PBEsol run on Ba2MgB2O6 in R-3m, No. 166 (remark: without LO-TO splitting) finished: highest Γ-point phonon frequency = 1217 cm-1
PET-OMat-S (machine-learned potential) run on LaMg6In2 in P4/mmm, No. 123 (remark: without LO-TO splitting) finished: highest Γ-point phonon frequency = 240 cm-1
PBEsol run on Na2YSbO4 in P2/m, No. 10 (remark: without LO-TO splitting) finished: highest Γ-point phonon frequency = 474 cm-1
GFN1-xTB (tight binding) run on rhombohedral Bi2Se3 in R-3m, -1.5% uniaxial strain along [0001] (remark: without LO-TO splitting) finished: highest Γ-point phonon frequency = 207 cm-1 [experiment: Bi2Se3 (R-3m): highest zone-centre phonon 178 cm⁻¹ (at 4 K, by Raman scattering, on a single crystal)]
r²SCAN+D3(BJ)-ATM run on KTlO2 in P63/mmc, No. 194, at the lattice parameters of KInO2 (remark: without LO-TO splitting) finished: highest Γ-point phonon frequency = 498 cm-1
PBEsol run on Ni2NbPO7 in Cm (remark: not the ground state; without LO-TO splitting) finished: highest Γ-point phonon frequency = 1067 cm-1
HSE06+D3(BJ) run on Zr2SnS5Se in P3m1, No. 156 (remark: without LO-TO splitting) finished: highest Γ-point phonon frequency = 372 cm-1
HSE06 run on ZrPb2CGe2 in I-4m2 (remark: without LO-TO splitting) finished: highest Γ-point phonon frequency = 534 cm-1
r²SCAN run on Ag2H6As2IBr in Pm, No. 6 (remark: without LO-TO splitting) finished: highest Γ-point phonon frequency = 2256 cm-1
PET-MAD-S 1.6+D3(BJ) (machine-learned potential) run on Rb2PbZnF6 in Fm-3m, No. 225 (remark: without LO-TO splitting) finished: highest Γ-point phonon frequency = 494 cm-1
r²SCAN run on NaCl-type GaTe, [001], [110] shear strain component = +2.25% (remark: without LO-TO splitting) finished: highest Γ-point phonon frequency = 76 cm-1 [experiment: unstrained GaTe (C2/m): highest zone-centre phonon 284 cm⁻¹ (Raman scattering)]
r²SCAN run on ordered Cd0.2Hg0.4Zn0.4S in R3m, No. 160 (remark: without LO-TO splitting) finished: highest Γ-point phonon frequency = 333 cm-1
PBEsol run on CrNi5 in Cmmm, No. 65 (remark: without LO-TO splitting) finished: highest Γ-point phonon frequency = 297 cm-1
PBEsol run on Li3EuBi2S6 in C2/m (remark: without LO-TO splitting) finished: highest Γ-point phonon frequency = 272 cm-1
PBEsol run on Al3PAs2 in Pmm2 (remark: without LO-TO splitting) finished: highest Γ-point phonon frequency = 427 cm-1
PET-OMat-S (machine-learned potential) run on ordered Ti1.5Zr0.5CAs in P3m1, No. 156 (remark: without LO-TO splitting) finished: highest Γ-point phonon frequency = 554 cm-1
Stillinger-Weber (force field) run on ordered Cd0.75Zn0.25S0.5Te0.5 in P3m1, No. 156, pressurized to 1.5 GPa (remark: without LO-TO splitting) finished: highest Γ-point phonon frequency = 417 cm-1
PBEsol run on ordered HgSe0.4Te0.6 in R3m, No. 160 (remark: without LO-TO splitting) finished: highest Γ-point phonon frequency = 165 cm-1
r²SCAN run on NbZrCu2 in P4mm, No. 99 (remark: without LO-TO splitting) finished: highest Γ-point phonon frequency = 239 cm-1
PBEsol run on ordered ZnS0.6Se0.2Te0.2 in R3m, No. 160 (remark: without LO-TO splitting) finished: highest Γ-point phonon frequency = 332 cm-1
PBEsol run on SrAg2Y in Fm-3m, No. 225 (remark: without LO-TO splitting) finished: highest Γ-point phonon frequency = 145 cm-1
r²SCAN run on Pb3MgSe2Te2 in R3m, No. 160, +2% (10-10) biaxial strain, out-of-plane dimension fixed (remark: without LO-TO splitting) finished: highest Γ-point phonon frequency = 203 cm-1
PBEsol run on W3Rh5 in Amm2, at 1.5 GPa (remark: without LO-TO splitting) finished: highest Γ-point phonon frequency = 251 cm-1
r²SCAN run on CV2 in P-3m1, No. 164, +1% strain applied along the [0001] axis (remark: without LO-TO splitting) finished: highest Γ-point phonon frequency = 681 cm-1
PBEsol run on Ba2PtZn in Amm2 (remark: without LO-TO splitting) finished: highest Γ-point phonon frequency = 168 cm-1
r²SCAN run on AlB5N6 in P3m1 (remark: without LO-TO splitting) finished: highest Γ-point phonon frequency = 1267 cm-1
PBEsol run on Na3InI2Cl4 in P-1, No. 2, under biaxial strain of +1% in the (001) plane (remark: without LO-TO splitting) finished: highest Γ-point phonon frequency = 224 cm-1
PBEsol run on PbB2SnO6 in R-3, No. 148, +2% strain applied along the [0001] axis (remark: without LO-TO splitting) finished: highest Γ-point phonon frequency = 1215 cm-1
LDA run on Cd6Ga2N in Fm-3m, No. 225 (remark: without LO-TO splitting) finished: highest Γ-point phonon frequency = 333 cm-1
r²SCAN run on ZnHg2TeSSe in P21, No. 4 (remark: without LO-TO splitting) finished: highest Γ-point phonon frequency = 289 cm-1
HSE06 run on CaPtPb2O6 in Cmmm, No. 65, pressurized to 7.5 GPa (remark: without LO-TO splitting) finished: highest Γ-point phonon frequency = 702 cm-1
PBEsol run on NaLiHgF6 in P312, No. 149 (remark: without LO-TO splitting) finished: highest Γ-point phonon frequency = 448 cm-1